DFT results

NiPt2Si6 in P-3m1
functional: rSCAN
ΔHf: -0.35 eV per atom

Sr4H5F3 in P-43m
functional: LDA
ΔHf: -1.99 eV per atom

ScAlN2 in P4/nmm, at 3 GPa
functional: SOGGA
remark: doubtful: the gap is so narrow that the bands may be crossed or inverted
calculated lowest direct band-gap energy E_dir: 0.039 eV

Cu2HgSiSeTe3 in Cm
functional: LDA
remark: doubtful: it includes the strain energy of another functional's geometry
ΔHf: -0.11 eV per atom

CdCu2I4 in P-42m
functional: PBEsol
lowest optical phonon frequency at Γ (imaginary shown as negative): 42.48 cm⁻¹

Mn2ScSi2 in I4/mmm, with the lattice vectors of ErMn2Si2
functional: r2SCAN
N(E) within ~0.2 eV of EF: 0.606 states/eV per atom
DOS spin polarization near EF: -18.13 %
highest spin moment of any atom: 2.524 μB

Au3VSe4 in P-43m
functional: HSE06
ΔHf: -0.32 eV per atom

NiCaN in P42/mmc
functional: PBEsol
N(E) within ~0.2 eV of EF: 0.457 states/eV per atom
free-carrier plasma energy averaged over all directions: 3.994 eV
ωp (basal plane): 4.846 eV
ρ0λ averaged over transport directions: 14.00 10⁻¹⁶ Ω m²
ρλ figure of merit for basal-plane transport: 9.505 10⁻¹⁶ Ω m²

ordered Mg0.75Zn0.25S in R-3m
functional: HSE06
remark: doubtful: it includes the strain energy of another functional's geometry
ΔHf: -1.32 eV per atom

AgRb3I4 in Cmmm
functional: r2SCAN
remark: without LO-TO splitting
highest Γ-point phonon frequency: 122 cm⁻¹

ordered NaCd0.5Zn1.5Al0.5Ga0.5O4 in P1
functional: PBEsol
VRH shear modulus G: 35.83 GPa
polycrystalline Young's modulus (Hill): 96.85 GPa
Poisson's ratio (Hill): 0.351
longitudinal acoustic velocity (polycrystalline average): 5.740 km s⁻¹
polycrystalline shear wave velocity: 2.748 km s⁻¹

Ta4CO in C2/m, with the lattice vectors of Ta4CN
functional: GAM
N(E) within ~0.2 eV of EF: 0.461 states/eV per atom

gamma-TiCu in P4/nmm
functional: SevenNet-l3i5 (machine-learned potential)
atomic volume: 14.4 A^3/atom
measured: volume = 14.22 Å³/atom (diffraction)

Hg2Cd2Se3Te in P-4m2
functional: LDA
bulk modulus: 55 GPa

Au4SiP in R-3m
functional: r2SCAN
N(E) within ~0.2 eV of EF: 0.376 states/eV per atom
free-carrier plasma energy averaged over all directions: 6.696 eV
ωp (basal plane): 6.872 eV
Drude ħω_p (c-axis component): 6.327 eV
ρ0λ averaged over transport directions: 10.41 10⁻¹⁶ Ω m²
ρλ figure of merit for basal-plane transport: 9.905 10⁻¹⁶ Ω m²

ZnCo2V in P4/mmm, applied [110]–[001] shear of +4.5%
functional: r2SCAN
N(E) within ~0.2 eV of EF: 1.039 states/eV per atom
mean carrier speed at the Fermi energy: 1.825 10⁵ m/s
strain energy per atom: 6.560 meV/atom
shearing stress (τ): 4.145 GPa

CuGe2Sb3 in Cm
functional: r2SCAN
N(E) within ~0.4 eV of EF: 0.162 states/eV per atom
highest Γ-point phonon frequency of the simulation cell: 227.0 cm⁻¹

NaHCl2 in Pnnm
functional: r2SCAN
atomic volume: 20.7 A^3/atom

Bi3Cd2Ca2K4Sb in Fmm2
functional: PET-MAD-S 1.6 (machine-learned potential)
VRH shear modulus G: 13.07 GPa
polycrystalline Young's modulus (Hill): 32.14 GPa
highest Γ-point phonon frequency of the simulation cell: 201.1 cm⁻¹
mixing enthalpy with respect to P-4m2 K2CaCdSb2 and P-4m2 K2CaCdBi2: -1.234 meV/atom
Poisson's ratio (Hill): 0.230
longitudinal acoustic velocity (polycrystalline average): 2.831 km s⁻¹

Hf3VP4 in P3m1
functional: r2SCAN
N(E) within ~0.2 eV of EF: 0.450 states/eV per atom
DOS spin polarization near EF: 37.21 %
highest spin moment of any atom: 1.744 μB

ordered K2Sn0.5Ge0.5SeTe in Pm
functional: BLYP
remark: doubtful: it includes the strain energy of another functional's geometry
ΔHf: -0.86 eV per atom

TiLaSiGe2 in I-4m2
functional: PBEsol
lowest optical phonon frequency at Γ (imaginary shown as negative): 109.0 cm⁻¹

AgPt4 in I4/m
functional: LDA (VWN)
N(E) within ~0.2 eV of EF: 1.231 states/eV per atom

ZrAlSiN in P63mc
functional: SCAN+rVV10
ΔHf: -0.40 eV per atom

argutite (GeO2), (110) biaxial strain, ε = -0.75%
functional: r2SCAN
static dielectric constant: 12.5
measured: unstrained GeO2 (P42/mnm): static permittivity = 14.5 (single crystal, in the basal plane, infrared reflectance)

Cu2ZnSnSe4 in I-42m
functional: r2SCAN
remark: doubtful
average lattice thermal conductivity at room temperature: 6.921 W/mK
300 K lattice thermal conductivity (LTC) transverse to the c axis: 7.114 W/mK
κph ∥ c at room temperature: 6.537 W/mK
average κL at room temperature (isotopically pure): 6.998 W/mK
measured: thermal conductivity = 3.2 W/(m K) (stannite, 298 K)

Al2Ti5Mg in Cmmm
functional: SCAN
remark: doubtful: it includes the strain energy of another functional's geometry
mixing enthalpy with respect to I4/mmm Ti3Al and I4/mmm Mg3Al: 43.49 meV/atom

NiB in P63/mmc
functional: revTPSS
N(E) within ~0.2 eV of EF: 0.553 states/eV per atom
mean carrier speed at the Fermi energy: 3.929 10⁵ m/s

MgCs2H4 in I4/mmm, (100) biaxial strain, ε = +1.2%
functional: GLLB-SC
calculated lowest direct band-gap energy E_dir: 6.589 eV

GaRu2Cr in Fm-3m
functional: TM
N(E) within ~0.2 eV of EF: 0.978 states/eV per atom
mean carrier speed at the Fermi energy: 1.834 10⁵ m/s
DOS spin polarization near EF: 78.89 %
highest spin moment of any atom: 1.458 μB

MnP-type PdSi in Pnma, (100) biaxial strain, ε = -3.6%
functional: HSE03
remark: without LO-TO splitting
highest Γ-point phonon frequency: 404 cm⁻¹

GaIn2P3 in I-4m2, (001) biaxial strain, ε = -0.75%
functional: vdW-DF2
strain energy per atom: 0.745 meV/atom
mean in-plane stress σ∥ (positive = tensile): -0.622 GPa